| Formula | Symmetry | Case | Method | Remark | Result | measured |
|---|---|---|---|---|---|---|
| Li2AlBSe4 | I-4 | - | PET-MAD-S 1.6 (machine-learned potential) | - | energy of formation -1.0 eV per atom | - |
| half-Heusler FeSbV | - | (001) in-plane biaxial strain of -0.8% | PBEsol | - | calculated band gap 0.3 eV | - |
| N2NaTa | I-42d | - | PBEsol | doubtful | lowest optical phonon at the zone centre (negative if imaginary) 144.4 cm⁻¹ | - |
| LiBiCl6 | P312 | - | HISS+SOC | - | calculated band gap 2.4 eV | - |
| BiIn2S2Sb | Cm | - | HSE06+D3(BJ) | - | bulk modulus 20 GPa | - |
| Cd4HgSSeTe3 | Cm | - | r²SCAN | - | volume 32 Å³ per atom | - |
| HfS6TiZr | P3m1 | under uniaxial strain of -0.75% in the [11-20] direction | HSE06+D3(BJ) | - | calculated band gap 0.9 eV | - |
| ScGaAu2O6 | P2/m | - | r²SCAN | - | volume 12 Å³ per atom | - |
| RuPdAs | F-43m | - | PET-OMat-S (machine-learned potential) | - | lowest optical phonon at the zone centre (negative if imaginary) 200.1 cm⁻¹ | - |
| O2Si | Pnma | - | MACE-MPA-0+D3(BJ) (machine-learned potential) | - | volume 9 Å³ per atom | O2Si (P3221): volume = 12.57 Å³/atom (diffraction) |
| SrAg2Al3 | P6/mmm | - | r²SCAN | - | density of states within about 0.2 eV of the Fermi level 0.278 states/eV per atom | - |
| STeTi | P-6m2 | - | v2-sregTM | - | net moment 0.0 μB per atom | - |
| AgAu2Ca3Pt3Sr3 | C2 | - | HSE06 | - | energy of formation -0.7 eV per atom | - |
| Zn5S4Te | I-4m2 | - | rev-vdW-DF2 | - | bulk modulus 66 GPa | - |
| Ga2N4SiZn | I-42m | - | LDA | - | calculated smallest direct gap 2.606 eV | - |
| Ca2Pt2Sn | Immm | - | HSE12 | - | calculated band gap 0.0 eV | - |
| AlGa3N3P | Pm | under uniaxial strain of +0.8% in the [100] direction | PBEsol | - | volume 13 Å³ per atom | - |
| CaO3Pd | C2/m | - | r2SCAN+D3(BJ)-ATM | - | energy of formation -1.6 eV per atom | - |
| Rb4SeTe | P4/mmm | - | r²SCAN | - | lowest optical phonon at the zone centre (negative if imaginary) 48.73 cm⁻¹; mean electronic relative permittivity 3.161; long-wavelength refractive index (mean over directions) 1.778; birefringence (extraordinary less ordinary index) 0.003 | - |
| AgSTl | Pnma | - | B1WC | - | calculated smallest direct gap 1.157 eV | - |
| Hf2ZrTiO8 | Cmm2 | -2.4% biaxial strain in the (001) plane | r²SCAN | - | lattice constant a 6.592 Å; lattice constant b 6.614 Å; lattice constant c 6.442 Å; density 7.380 g/cm³; mean distance to the nearest neighbour 1.994 Å; shortest distance from Hf to its first shell of neighbours 2.022 Å | - |
| Fe3GaSi2 | P4/mmm | - | r²SCAN | - | volume 11 Å³ per atom | - |
| CsInRuH6 | P312 | - | r2SCAN+D3(BJ)-ATM | without LO-TO splitting | top optical phonon 1948 cm⁻¹ | - |
| CdF6Tl2Zn | Fm-3m | - | r²SCAN | - | mean electron mass 0.57 electron masses | - |